Calculated properties

Crystal  Symmetry  Theory  Remark  Average volume per atom [Å³/atom]  measured
RbCuFCl2  I4/mcm  PBEsol  -  20.8  -
PdPtNi2Ge2  P2_1/m  PBEsol  -  13.4  -
Zr3S  I-4  PBEsol  -  18.7  -
IrAsTe  Pmn2_1  r2SCAN  -  20.7  -
MgIn8  I4/mmm  r2SCAN  -  25.5  -
Ga-III  -  OFR2  -  17.4  Ga (Cmcm): volume 18.68 Å³/atom (257 K, diffraction)
IrRh2Ni2Al5  P4/mmm  r2SCAN  -  12.7  -
Mo3Zn2N  P4_132  r2SCAN+D3(BJ)  -  12.8  -
Ti3VTe8  R-3m  r2SCAN+D3(BJ)  -  27.6  -
Zn5Se3Te2  R3m  HSE06  -  25.5  -
InSnO3  P-31m  PBEsol  -  17.1  -
NbSe2Cl2  P-1  HSE06+D3  -  24.0  volume 23.68 Å³/atom (diffraction)
CsNaHgTe2  I-4m2  WC  -  34.6  -
Nb2TeSeS2  Pm  rVV10  -  22.5  -
FeCoNi2  Pm  MACE-MPA-0 (machine-learned potential)  doubtful: it relaxed to a cell whose proportions differ from the given one's by over 8%  11.2  -
Hg4Se3S  Cm  r2SCAN  -  28.7  -
Li4Nb4SO7  Cm  PBEsol  -  10.3  -
La3Ni4InGa  Cm  PBEsol  -  19.8  -
ZrCrB  P4/nmm  LDA  -  12.2  -
La2LuScO6  P-6m2  HSE06  -  15.6  -
Nb2Co2GaSb  I-42d  PBEsol  -  16.1  -
TiNb4Mo5  P4/mmm  r2SCAN  -  16.5  -
V5Pd7  C2/m  PBEsol  -  13.8  -
hexagonal Laves phase HfFe2  -  r2SCAN  -  14.5  -
YPdGa2Al4  P4/mmm  r2SCAN  -  18.1  -
CuBiO2  C2/m  r2SCAN  -  17.2  -
TiPdGe  P6_3mc  PBEsol  -  15.6  TiPdGe (P-62m): volume 15.52 Å³/atom (293 K, diffraction)
Ti3Sb  I4/mcm  r2SCAN  -  18.2  Ti3Sb (Pm-3n): volume 17.76 Å³/atom (diffraction)
V4Pd3  P6/mmm  HISS+SOC  -  14.7  -
ScHf2Si2  P4/mbm  r2SCAN  -  18.2  -
Sc8RuCu2  C2/m  PBEsol  -  19.6  -
PdHg  P213  r2SCAN  -  18.1  PdHg (P4/mmm): volume 16.95 Å³/atom (diffraction)